Computed values

We ran DFT (LDA) on K2S2O5 (space group P2_1/m) (-2.25% biaxial strain parallel to (001)) and found that its theoretical band gap is 3.4 eV. We ran DFT-PBEsol on Li2TlBiI4Br2 (space group P1) and found that its theoretical band gap is 2.3 eV. When delafossite AgAlO2 (space group R-3m) (-1.5% biaxial strain parallel to (10-10)) is calculated with hybrid DFT (HSE06), the theoretical band gap is 3.0 eV. In the lab, unstrained AgAlO2 (3-layer polytype, R-3m) shows a band gap of 3.2 eV (powder, diffuse reflectance). We ran r2SCAN+SOC on ZrTaSeTe3 (space group P3m1) (+1% biaxial strain parallel to (0001)) and found that its theoretical band gap is 0.0 eV. When Li6YLuP4 (space group C2/m) (lattice fixed to that of Li6YLuAs4) is calculated with HISS, the theoretical band gap is 1.3 eV. When Ba4Co2Ag2CN (space group I4/mmm) is calculated with PBEsol+DMFT, the theoretical band gap is 0.0 eV. We ran HSE03 on GeSi7C2 (space group R3m) (biaxially strained by -3% in the (0001) plane, cell otherwise fixed) and found that its theoretical band gap is 0.0 eV. When LaPtGe2Si (space group I4mm) is calculated with r2SCAN+rVV10, the theoretical band gap is 0.0 eV. We ran HSE12 on Hg4Cu (space group I4/mmm) and found that its theoretical band gap is 0.0 eV. We ran revPBE0 on NaCl-type BaO and found that its theoretical band gap is 4.1 eV. In the lab, BaO (Fm-3m) shows a band gap of 4.0 eV (rocksalt). We ran MGGAC on SnHgS2 (space group P3m1) (+1% uniaxial strain along [11-20]) (remark: doubtful: the gap is so narrow that the bands may be crossed or inverted) and found that its theoretical band gap is 0.1 eV. When Mo2WRuCN (space group C2) is calculated with DFT (LDA), the theoretical band gap is 0.0 eV. We ran DFT (r2SCAN) on Ga3Al2P3Sb2 (space group Imm2) and found that its theoretical band gap is 0.7 eV. We ran DFT-PBEsol on Cd3ZnO4 (space group Pm) (+1.8% [001]/[010] shear strain) and found that its theoretical band gap is 0.0 eV. When unstrained Cd3ZnO4 (alloy, Fm-3m) is measured, the optical gap is 2.8 eV. When HfSn3O8 (space group P2/m) is calculated with r2SCAN+D3(BJ), the theoretical band gap is 2.4 eV. We ran MS1 on zircon-type HfSiO4 and found that its theoretical band gap is 5.8 eV. In experiments on HfSiO4 (amorphous), the band gap is 6.0 eV. We ran hybrid DFT (HSE06) on SnGe5Si2 (space group Cmm2) (+1.5% biaxial strain in the (001) plane) and found that its theoretical band gap is 0.4 eV. We ran HISS on Cs2KLa3Te6 (space group C2/m) (lattice fixed to that of Cs2KAc3Te6) and found that its theoretical band gap is 2.7 eV. We ran HSE06+D3 on AlGa3Se2S2 (space group Pm) and found that its theoretical band gap is 2.3 eV. We ran GW (G0W0@HSE06) on TaIrSi (space group F-43m) (biaxially strained by -2.25% in the (001) plane, cell otherwise fixed) and found that its theoretical band gap is 1.1 eV. When Al2BP2As (space group I-4m2) (-1.6% biaxial strain parallel to (001)) is calculated with MS2, the theoretical band gap is 1.2 eV. We ran hybrid DFT (HSE06) on CsOsF6 (space group R-3m) (+3.6% shear strain between [1-100] and [11-20]) and found that its theoretical band gap is 3.7 eV. We ran TASK on RbKCaSnO4 (space group P2/m) and found that its theoretical band gap is 4.0 eV. We ran hybrid DFT (HSE06) on Al4AsSb3 (space group P-4m2) and found that its theoretical band gap is 1.5 eV. When Co3NiFe4 (space group Im-3m) is calculated with HSEsol, the theoretical band gap is 0.0 eV. When AgMnInTe3 (space group P1) (-1.5% biaxial strain parallel to (100)) is calculated with hybrid DFT (HSE06), the theoretical band gap is 1.3 eV. When Cu2HgSiSe4 (space group I-42m) is calculated with DFT (r2SCAN), the theoretical band gap is 0.2 eV. When Sb2ScAlO6 (space group R3m) (+1.5% [1-100]/[0001] shear strain) is calculated with revPBE0, the theoretical band gap is 5.2 eV. When In2GaP2Sb (space group I-4m2) is calculated with evGW0@r2SCAN, the theoretical band gap is 0.8 eV. When Ni4LiSb (space group C2/m) is calculated with DFT-PBEsol, the theoretical band gap is 0.0 eV. We ran hybrid DFT (HSE06) on Pb2NiN2 (space group Fmmm) (remark: doubtful) and found that its theoretical band gap is 1.1 eV. When PbSnSSe (space group P2/m) (+1.6% biaxial strain parallel to (010)) is calculated with DFT (LDA), the theoretical band gap is 0.0 eV.